Computed values

Q: What does DFT-LDA give for a neutral Se vacancy defect (next to 1 Pt and 2 Sn) in a sheet of SnPtSe4 (biaxial strain ε_∥ = -2%, cell size 36 atoms)?
A: The computed width of the largest electronic gap close to E_F is 0.469 eV and the computed energy separation between the highest filled and lowest empty states is 0.469 eV.

Task: estimate the HSE06@PBE result for YInGa2O6 (space group No. 146).
Answer: computed width of the largest electronic gap close to E_F 3.663 eV and computed energy separation between the highest filled and lowest empty states 3.663 eV

Q: What does PBE+D3(BJ) give for Si substituting for Ga (site 2 of 2) in InGa2Al3P6 (space group Cm) (1 in 6)?
A: The computed width of the largest electronic gap close to E_F is 1.340 eV and the computed energy separation between the highest filled and lowest empty states is 0.000 eV.

Task: estimate the mBJ result for a neutral N vacancy defect (site 4 of 4) in alpha-silicon nitride (space group No. 159) (supercell of 28 atoms).
Answer: computed width of the largest electronic gap close to E_F 3.381 eV and computed energy separation between the highest filled and lowest empty states 0.000 eV
Measurements on undoped Si3N4 (P31c) find an optical gap of 5.6 eV (powder, diffuse reflectance edge).